Calculated properties

Task: estimate the DFT-PBEsol result for a neutral Ge-on-Pd antisite (site 3 of 3) in RuPd5GeSi2 [Amm2] (36-atom cell, from the pure elements).
Answer: defect formation energy 0.31 eV

Task: estimate the PET-OMat-S (machine-learned potential) result for L10 CoPt [P4/mmm].
Answer: energy of mixing from Co and Pt in the Fm-3m structure -102.4 meV/atom

Q: What does DFT-r2SCAN give for a (110)-oriented surface of ruthenium monoboride (RuB) [I4_1md, No. 109] (7.0 Å thick film)?
A: The mean distance to the nearest neighbour is 1.957 Å, the distance between the film's outermost nuclei is 5.854 Å and the shortest distance between two atoms is 1.733 Å.

Task: estimate the HSE12s result for TaVB4(11-20) surface [P6/mmm, No. 191] (9.1 Å thick film) (remark: doubtful: it includes the strain energy of another functional's geometry).
Answer: surface energy 2.92 J/m2

Task: estimate the DFT-r2SCAN result for a neutral Ta vacancy in TaW5Mo2 [Pbam] (32-atom cell).
Answer: mean outward shift of the defect site's first shell of neighbours -0.033 Å and largest shift of a host atom 0.034 Å

Task: estimate the PET-OMat-S (machine-learned potential) result for NbMo2 [I4/mmm, No. 139].
Answer: elastic constant C44 71.73 GPa, Poisson's ratio (Hill average) 0.330, longitudinal speed of sound in a polycrystal 5.983 km/s, transverse speed of sound in a polycrystal 3.012 km/s and elastic Debye temperature 394.5 K

Q: What does MACE-MPA-0 (machine-learned potential) give for Sc3Co2Zn [P4/mmm, No. 123]?
A: The elastic constant C44 is 47.23 GPa, the Poisson's ratio (Hill average) is 0.281, the longitudinal speed of sound in a polycrystal is 5.383 km/s, the transverse speed of sound in a polycrystal is 2.971 km/s and the elastic Debye temperature is 386.9 K.

Q: What does DFT-r2SCAN give for a neutral rhodium vacancy in Zr2RhPt3Si4 [P-4m2, No. 115] (40 atoms per supercell)?
A: The mean outward shift of the defect site's first shell of neighbours is -0.057 Å and the largest shift of a host atom is 0.126 Å.

Task: estimate the DFT-PBEsol result for Ba2UCoO6 [Fm-3m, No. 225].
Answer: shear modulus (Hill average) 52.29 GPa, Young's modulus (Hill average) 138.4 GPa, elastic constant C11 196.1 GPa, elastic constant C12 97.65 GPa, elastic constant C44 54.46 GPa and largest spin moment on one atom 2.406 μB

Task: estimate the SevenNet-l3i5 (machine-learned potential) result for Ge substituting for B in NaBC [P-6m2] (1 in 12).
Answer: substitution energy 2.28 eV

Task: estimate the DFT-HSE06 result for palladium at the gold position in CaAu4Cd2 [I4/mmm, No. 139] (1 of 16 replaced) (remark: doubtful: it includes the strain energy of another functional's geometry).
Answer: substitution energy -0.41 eV

Task: estimate the SevenNet-l3i5 (machine-learned potential) result for Ruddlesden-Popper strontium orthotitanate.
Answer: energy of formation -3.05 eV/atom
In experiments on it, the formation enthalpy is -2309.2 kJ/mol, or -3.419 eV/atom (298 K).

Q: What does HISS give for tungsten at the hafnium position in Hf2ZrTiN4 [R-3m, No. 166] (1 of 8 replaced)?
A: The density of states within about 0.4 eV of the Fermi level is 0.270 states/eV per atom.

Task: estimate the SCAN+rVV10 result for silicon at the platinum position in A15 Nb3Pt [Pm-3n, No. 223] (1 of 8 replaced).
Answer: density of states within about 0.4 eV of the Fermi level 0.883 states/eV per atom

Task: estimate the r²SCAN+SOC result for Sr4S3(10-11) surface [R-3m, No. 166] (3.6 Å thick film).
Answer: density of states within about 0.2 eV of the Fermi level 0.395 states/eV per atom

Q: What does DFT-PBEsol give for a neutral Ca-on-Al antisite in CaZn2Al2 [I4/mmm] (25-atom cell, from the pure elements)?
A: The defect formation energy is 1.49 eV.

Task: estimate the DFT-r2SCAN result for Mn3CuIn4 [I4/mmm, No. 139] (remark: not the ground state).
Answer: net moment 1.39 μB/atom

Task: estimate the HISS result for As substituting for N in Ti4SnSiN2 [P-6m2] (1 in 8).
Answer: density of states within about 0.4 eV of the Fermi level 0.428 states/eV per atom

Task: estimate the DFT-r2SCAN result for molybdenum at the manganese position in YbMnSb2 [P4/nmm, No. 129] (1 of 8 replaced) (remark: doubtful).
Answer: substitution energy 1.23 eV

Q: What does DFT-PBEsol give for TaPt9Ga2 [P4/mmm]?
A: The density of states within about 0.4 eV of the Fermi level is 0.409 states/eV per atom.

Task: estimate the PET-OMat-S (machine-learned potential) result for Ba2Ge6Te7Se [Cm, No. 8].
Answer: bulk modulus 21 GPa

Q: What does DFT-PBEsol give for a neutral fluorine vacancy in FeVP2O8F2 [P-1, No. 2] (28-atom cell, chemical potentials of the pure elements)?
A: The defect formation energy is 3.39 eV.

Task: estimate the DFT-r2SCAN result for Sr substituting for Cs in CsRb3K2As2 [P3m1] (1 in 4).
Answer: calculated widest gap near the Fermi level 0.238 eV and calculated gap between filled and empty levels 0.000 eV

Q: What does BEEF-vdW give for cobalt at the arsenic position in silver arsenate (Ag3AsO4) [P-43n, No. 218] (1 of 4 replaced)?
A: The density of states within about 0.4 eV of the Fermi level is 0.396 states/eV per atom, the spin polarisation near the Fermi level is 15.50 %, the net spin moment of the cell is 1.012 μB and the largest spin moment on one atom is 0.801 μB.

Task: estimate the MS0 result for antiperovskite Ce3AlC.
Answer: density of states within about 0.4 eV of the Fermi level 1.135 states/eV per atom, spin polarisation near the Fermi level 44.25 % and largest spin moment on one atom 0.688 μB

Q: What does DFT-HSE06 give for Li2ZnGeSe4 [Pc, No. 7]?
A: The lattice constant a is 6.600 Å, the lattice constant b is 6.907 Å and the lattice constant c is 10.57 Å.
Experimentally, it has a = 6.551, b = 6.859 Å (single crystal, 296 K, single-crystal X-ray diffraction, on the paper's own axes).

Q: What does r²SCAN+D3(BJ)-ATM give for V2Pd3(110) surface [I4/mmm, No. 139] (3.8 Å thick film)?
A: The density of states within about 0.2 eV of the Fermi level is 1.156 states/eV per atom.

Q: What does DFT-r2SCAN give for AgCu2AlIn3 [Amm2, No. 38]?
A: The energy of formation is 0.11 eV/atom.

Q: What does DFT-r2SCAN give for Sc3Sb2Te [C2/c, No. 15]?
A: The calculated band gap is 0.00 eV.

Q: What does DFT-HSE06 give for the (010) surface of Mg3PtPd [Cmcm] (15.9 Å film)?
A: The work function is 2.71 eV.

Task: estimate the DFT-HSE06 result for the (100) surface of Ni8SnAs2 [P-1] (12.3 Å film) (remark: doubtful: it includes the strain energy of another functional's geometry).
Answer: surface energy 1.48 J/m2

Q: What does DFT-HSE06 give for Mg2ZnS2Se(100) surface [Cmc2_1, No. 36] (6.0 Å thick film)?
A: The ionization energy is 6.37 eV.